Computed values

LDA predicts that VPt8 [I4/mmm] (remark: doubtful: it includes the strain energy of another functional's geometry) has an energy of formation of -0.27 eV per atom.

LDA (VWN) gives HfFeNi6 [P4/mmm, #123] a density of states within about 0.2 eV of the Fermi level of 0.546 states/eV per atom, a spin polarisation near the Fermi level of -27.15 % and a largest spin moment on one atom of 2.931 μB.

PET-OMat-S (machine-learned potential) predicts that TiNi3 [P63/mmc] has an energy relative to the I4/mmm structure of -41.78 meV/atom.

GGA-PBEsol predicts that K2H4CoSe2O10 [P-1, #2] has a volume of 12.5 Å³ per atom. Experiment gives it a volume of 12.52 Å³/atom (diffraction).

GGA-PBEsol predicts that KLaSn2O6 [I-42m] (+2% biaxial strain in the (001) plane) has a calculated smallest direct gap of 1.424 eV.

r²SCAN gives Lu3O8 [P-62m, #189] (remark: without LO-TO splitting) a top optical phonon of 509 cm⁻¹.

GGA-PBEsol predicts that Cu2PbS2Te [Imm2] has a density of states within about 0.2 eV of the Fermi level of 0.733 states/eV per atom.

OFR2 gives MnAl6Si2 [P-62m, #189] a density of states within about 0.2 eV of the Fermi level of 0.302 states/eV per atom.

LAK predicts that AgAlSiTe4 [I-4, #82] (under uniaxial strain of +1.6% in the [001] direction) has a calculated smallest direct gap of 2.055 eV.

GGA-PBEsol predicts that Co5Ni3Ru2 [Amm2, #38] has a density of states within about 0.2 eV of the Fermi level of 1.162 states/eV per atom, a spin polarisation near the Fermi level of -19.66 % and a largest spin moment on one atom of 1.602 μB.

rVV10 gives C6H20Cl2N2O10 [C2/c, #15] (under 6 GPa) a volume of 7.1 Å³ per atom. Experimentally, C6H20Cl2N2O10 (C2/c) at ambient pressure has a volume of 8.63 Å³/atom (150 K, diffraction).

GGA-PBEsol predicts that Ge4SnSTe2Se2 [C2/m] has a calculated band gap of 0.00 eV.

HSE predicts that Al4As3Sb [R3m] (+1% uniaxial strain along [0001]) has a mean electron mass of 0.32 electron masses.

r²SCAN gives NbMo3CN3 [P3m1] (+2.4% biaxial strain in the (0001) plane) a volume of 10.7 Å³ per atom.

GGA-PBEsol gives Ca3In3Sn2VO14 [P321] a hole mass (harmonic mean over directions) of 4.357 m_e.

TM predicts that WCo3Al2 [P4/mmm, #123] has a volume of 11.7 Å³ per atom.

rSCAN gives CoPd5 [R32] a calculated band gap of 0.00 eV.

TPSS predicts that TaWCo4Al2 [P4/mmm, #123] (remark: doubtful) has a volume of 12.8 Å³ per atom.

GGA-PBEsol predicts that VSTe [I212121, #24] has an energy of formation of -0.25 eV per atom.

PET-OMat-S (machine-learned potential) predicts that Cu2NiSn [R3m, #160] (under 7.5 GPa) has a volume of 13.2 Å³ per atom. In the lab, Cu2NiSn (Fm-3m) at ambient pressure shows a volume of 13.26 Å³/atom (diffraction).

rigid-ion Morse (force field) gives CaZnO2 [Pmmn, #59] (remark: without LO-TO splitting) a top optical phonon of 617 cm⁻¹.

LDA gives ScCr2Ge2 [I4/mmm, #139] (-1.5% (001) biaxial strain) a density of states within about 0.2 eV of the Fermi level of 0.509 states/eV per atom and a largest spin moment on one atom of 2.664 μB.

r²SCAN predicts that Co2C [Pnnm, #58] (under uniaxial strain of +1.6% in the [001] direction) has a density of states within about 0.2 eV of the Fermi level of 0.894 states/eV per atom, an energy relative to the unstrained cell of 2.323 meV/atom and a uniaxial stress, positive in tension of 5.163 GPa.

MACE-MPA-0 (machine-learned potential) gives RuSi2 [P4/mmm, #123] a volume of 14.2 Å³ per atom.

GGA-PBEsol predicts that Pt4NiGa [Cmmm] (spins alternating (010) planes) has a density of 17.96 g/cm³ and a mean distance to the nearest neighbour of 2.615 Å.

r²SCAN predicts that Nb3Si2 [P4/mbm, #127] (-2% (110) biaxial strain) has a density of states within about 0.2 eV of the Fermi level of 0.642 states/eV per atom, an energy relative to the unstrained cell of 16.80 meV/atom and a mean in-plane stress, positive in tension of -8.417 GPa.

PET-OMat-S (machine-learned potential) predicts that YPdSi [P63/mmc, #194] (remark: without LO-TO splitting) has a top optical phonon of 307 cm⁻¹.

GGA-PBEsol predicts that Co2AlInO8 [P-1, #2] has an energy of formation of -1.34 eV per atom.

GGA-PBEsol predicts that V3Se [I-42m, #121] has a volume of 13.3 Å³ per atom.

r²SCAN gives Pb3CdS2Se2 [R-3m, #166] a volume of 26.3 Å³ per atom.

HSE predicts that MnTiO3 [Pnma] (remark: not the ground state) has a net moment of 1.00 μB per atom.

GGA-PBEsol predicts that Nb2Fe3Al [P4/mmm, #123] has a volume of 13.1 Å³ per atom.